Calculated properties

ordoñezite (ZnSb2O6)
functional: DFT-HSE06
theoretical direct gap Eg^dir: 2.77 eV
bandgap calculated with spin–orbit coupling (SOC): 2.77 eV
theoretical minimum vertical band gap in the presence of SOC: 2.77 eV
measured: band gap = 3.35 eV (powder, UV-vis diffuse reflectance), band gap = 3.38 eV (tri-rutile, single crystal, optical absorption)

BaBeTh2N4 in Cmcm
functional: DFT-r2SCAN
theoretical direct gap Eg^dir: 1.56 eV
bandgap calculated with spin–orbit coupling (SOC): 0.90 eV

Ba2YUS6 in P21/c
functional: DFT-HSE06
theoretical direct gap Eg^dir: 2.64 eV

Hf2Pt2InBi in I-42d
functional: DFT-HSE06
theoretical direct gap Eg^dir: 1.05 eV
bandgap calculated with spin–orbit coupling (SOC): 0.95 eV
theoretical minimum vertical band gap in the presence of SOC: 0.95 eV

Ac2GeF8 in C2
functional: DFT-HSE06
theoretical direct gap Eg^dir: 6.23 eV
bandgap calculated with spin–orbit coupling (SOC): 5.82 eV
theoretical minimum vertical band gap in the presence of SOC: 6.21 eV

BiB2O4F in P32
functional: DFT-r2SCAN
theoretical direct gap Eg^dir: 5.01 eV
bandgap calculated with spin–orbit coupling (SOC): 4.06 eV
measured: band gap = 4.43 eV (powder, 295 K, UV-Vis diffuse reflectance)

K2UI5 in Pnma
functional: DFT-HSE06
theoretical direct gap Eg^dir: 2.89 eV

MgMn2SnO6 in R3
functional: DFT-HSE06
theoretical direct gap Eg^dir: 1.74 eV
bandgap calculated with spin–orbit coupling (SOC): 1.61 eV